Simulation summary

Li2SrGeSe4 (I-42m), at 1.5 GPa / GGA-PBEsol / calculated smallest valence-to-conduction band gap at the same k-point 1.074 eV
rhombohedral Hf2NbMo3 (R-3m, No. 166) / GW (G₀W₀@PBEsol) / density of states within about 0.2 eV of the Fermi energy 0.499 states/eV per atom
orthorhombic Fe4Pt3Mn (Pmmm, No. 47) / AM05 (remark: doubtful: it includes the strain energy of another functional's geometry) / E_f -0.05 eV per atom
monoclinic Rb2Al2BiAsH2 (Pm, No. 6), uniaxial strain ε = -2.4% along [010] / r²SCAN (remark: doubtful) / directionally averaged hole effective mass (harmonic mean) 0.254 m_0
MoMn3Te4 (P-43m) / r²SCAN (remark: doubtful) / cell volume per atom 29.5 Å^3/atom
TaRh3B (Pm-3m) / PET-MAD-S 1.6 (machine-learned potential) / G_VRH 89.33 GPa / E_VRH 235.5 GPa / C11 432.8 GPa / C12 107.5 GPa / C44 58.41 GPa / Hill-averaged Poisson ratio 0.318
antifluorite Mg2Ge / vdW-DF-cx / bulk modulus 52 GPa [observed: bulk modulus = 54.6 GPa (Voigt average from measured stiffnesses)]
trigonal NiAg4Al5 (P3m1, No. 156) / r²SCAN / a 2.880 Å / unit cell dimension c 21.75 Å / theoretical density 6.645 g/cc / average nearest-neighbour interatomic distance 2.668 Å / shortest Al–X distance (X in the first shell) 2.436 Å / maximum distance from Al to its first-shell neighbors 2.880 Å
tetragonal Ni4Rh5Cu (P4/mmm, No. 123) / GGA-PBEsol / density of states within about 0.2 eV of the Fermi energy 1.548 states/eV per atom / G_VRH 110.0 GPa / E_VRH 288.2 GPa / C11 406.8 GPa / C12 154.3 GPa / C13 212.8 GPa
tetragonal Cu2SnAs2 (I-42d, No. 122) / r²SCAN / E_f 0.10 eV per atom
Pb2CdSn2S5 (R3m) / r²SCAN / cell volume per atom 24.5 Å^3/atom
tetragonal FeCo5Ga4 (P4/mmm, No. 123) / r²SCAN / net spin moment 0.62 μB/atom
tetragonal Tl4CdHgSi2Se8 (P-42m, No. 111) / r²SCAN (remark: doubtful) / k at 589 nm 0.327
trigonal BaDyO6I (P312, No. 149) / r²SCAN (remark: doubtful: the cell isn't fully relaxed) / largest single-site spin moment (m_max) 4.855 Bohr magnetons
tetragonal SrCuF4 (I4/mcm, No. 140) / r²SCAN / a 5.658 Å / unit cell dimension c 10.62 Å / theoretical density 4.439 g/cc / average nearest-neighbour interatomic distance 1.994 Å [observed: a = 5.643, c = 10.672 Å (diffraction)]
monoclinic C2H6S6 (P2_1/c, No. 14) / MS1 / effective mass of electrons 2.72 m_0
Rb2PtC6N6 (P-31m), on the lattice of K2PtC6N6 / HSE06 / calculated electronic band gap 7.43 eV
hexagonal TaNbPd6 (P-6m2, No. 187), +2% biaxial strain in (11-20), no Poisson relaxation / PET-MAD-S 1.6 (machine-learned potential) / elastic strain energy 15.02 meV per atom / average in-plane stress (σxx + σyy)/2 (tensile > 0) 7.430 GPa
orthorhombic Ta3W2Mo3 (Immm, No. 71), uniaxial strain ε = +2.4% along [010] / EAM (force field) / elastic strain energy 8.252 meV per atom / uniaxial stress (tension positive) 6.712 GPa
monoclinic Li2HgGeS3Se (Cc, No. 9) / GGA-PBEsol / calculated electronic band gap 1.46 eV
rhombohedral ZnCN2 (R-3m, No. 166), uniaxial strain ε = -2% along [1-100] / HSE06 / calculated smallest valence-to-conduction band gap at the same k-point 4.787 eV
ZrSn2SSe5 (P3m1) / r²SCAN+rVV10 / effective mass of electrons 0.44 m_0
trigonal Hf4ZrSe8Te2 (P3m1, No. 156), under 4 GPa pressure / rev-vdW-DF2 / cell volume per atom 23.6 Å^3/atom
TiCoAl (P-62m) / GGA-PBEsol / net spin moment 0.03 μB/atom